| crystal | space group | case | method | remark | result | observed |
|---|---|---|---|---|---|---|
| Pt3STe5 | R3 | - | r2SCAN+D3(BJ) | - | density 9.700 g/cm³; mean distance to the nearest neighbour 2.592 Å; lattice constant a 6.851 Å; lattice constant c 15.86 Å; mean distance from Te to its 3 nearest neighbours 2.684 Å | - |
| infinite-layer SrCuO2 | P4/mmm | +1.6% biaxial strain in the (001) plane, other dimensions held | optPBE-vdW | - | density of states within about 0.2 eV of the Fermi level 0.201 states/eV per atom; mean Fermi velocity 6.252 10⁵ m/s; energy relative to the unstrained cell 6.830 meV/atom; mean in-plane stress, positive in tension 5.075 GPa | - |
| ordered WGe0.25Si1.75 | Pmm2 | - | DFT (PBEsol) | - | energy of formation -0.39 eV/atom | - |
| Na2RbSe4Ta | I-42m | - | r2SCAN+D3(BJ) | - | volume 30.8 Å³/atom | - |
| Au8HfScZn2 | P-1 | at 4.5 GPa | vdW-DF-cx | - | density of states within about 0.4 eV of the Fermi level 0.338 states/eV per atom | - |
| GaInSe4Zn | I-4 | - | HSE06 hybrid DFT | - | calculated band gap 1.97 eV | - |
| HgTe | F-43m | +3% uniaxial strain parallel to [111] | r2SCAN meta-GGA | - | lattice constant a 6.610 Å; density 7.556 g/cm³; mean distance to the nearest neighbour 2.859 Å; shortest distance from Hg to its first shell of neighbours 2.859 Å; longest distance from Hg to its first shell of neighbours 2.875 Å; mean transverse strain -0.824 % | unstrained HgTe (sphalerite, F-43m): a = 6.429 Å (298 K); unstrained HgTe (zincblende, F-43m): density 8.08 g/cm³ |
| CaYIr4 | F-43m | +3% biaxial strain in the (001) plane | HISS | without LO-TO splitting | top optical phonon 237 cm-1 | - |
| MgS4W | C2/c | - | rVV10 | doubtful | hole mass (harmonic mean over directions) 0.422 m_e | - |
| Ba2O6SeSr | Fm-3m | - | r2SCAN meta-GGA | without LO-TO splitting | top optical phonon 733 cm-1 | - |
| AgAlO2 | Pna21 | - | PET-OMat-S (machine-learned potential) | - | volume 13.2 Å³/atom | volume 12.73 Å³/atom (diffraction) |
| CH2ClF | P21 | - | r2SCAN+D3(BJ) | without LO-TO splitting | top optical phonon 3201 cm-1 | - |
| CdZn5S5Se | P3m1 | - | DFT (PBEsol) | - | elastic constant C13 44.99 GPa; elastic constant C33 135.7 GPa; elastic constant C44 24.58 GPa; Poisson's ratio (Hill average) 0.321; longitudinal speed of sound in a polycrystal 4.937 km/s; transverse speed of sound in a polycrystal 2.534 km/s | - |
| ordered Ba0.375Sr0.625Pb2 | Pm | - | vdW-DF-C09 | doubtful: it includes the strain energy of another functional's geometry | energy of formation -0.50 eV/atom | - |
| Rh3TiY2 | P4/mmm | - | r2SCAN meta-GGA | - | phonon-limited resistivity at 300 K 27.6 μΩ cm | - |
| AlCu2Ru | Pmmm | - | PET-OMAD-S (machine-learned potential) | without LO-TO splitting | top optical phonon 364 cm-1 | - |